Benchmark for C6H10Br2HgN2S4 (P-1)

### Volume
| source | value | notes |
|---|---|---|
| HSE06+D3 | 14.43 Å³/atom | calculated |
| r²SCAN+rVV10 | 13.7 Å³/atom | calculated |
| rVV10 | 13.89 Å³/atom | calculated |
| PET-MAD-S 1.6+D3(BJ) (machine-learned potential) | 14 Å³/atom | calculated |
| r²SCAN+D3(BJ) | 13.86 Å³/atom | calculated |
| expt. | 14.02 Å³/atom | 293 K, diffraction |